First-principles data

When Mg0.5Zn0.5O (alloy, P63mc) is measured, the band gap is 4.5 eV (film). Within r2SCAN+D4, ordered Mg0.5Zn0.5O (110) (P4/mmm, #123) (film 17.0 angstroms in thickness) is found to have a theoretical band gap of 2.0 eV.